Calculations on FeGa2Se4 (I-4) with PBEsol yield a net moment of 0.57 μB per atom.
With r2SCAN+rVV10, we obtain for orthorhombic PtPd2MnO6 (Cmmm) a net moment of 0.46 μB per atom.
With HSE06, we obtain for Ru2W3CN4 (P3m1) a net moment of 0.15 μB per atom.
Calculations on cubic Co4IrSc (F-43m) with r2SCAN-L yield a net moment of 1.14 μB per atom.
Calculations on cubic FeCo2Si (Fm-3m) (uniaxial strain ε = -2.4% along [001]) with PBEsol yield a net moment of 1.30 μB per atom. Experiment gives unstrained FeCo2Si (L2_1 Heusler, Fm-3m) a saturation moment per atom of 1.492 μB (5 K, SQUID magnetometry).
Calculations on RuCd2 (P4/mmm) with HSE06 yield a net moment of 0.24 μB per atom.
With v2-sregTM, we obtain for rhombohedral Ga3Co4Mn (R-3m) (under biaxial strain of -3.6% in the (0001) plane) a net moment of 0.61 μB per atom.
With optB86b-vdW, we obtain for orthorhombic Mn2LaGe2N (Cmmm) a net moment of 0.00 μB per atom.